How well do first-principles methods describe CoC2N4H2 (Pnnm)?

Volume. Measurements give 10.48 Å³/atom (293 K, diffraction). Calculations give 10.29 Å³/atom with r2SCAN meta-GGA and 9.98 Å³/atom with r²SCAN+rVV10.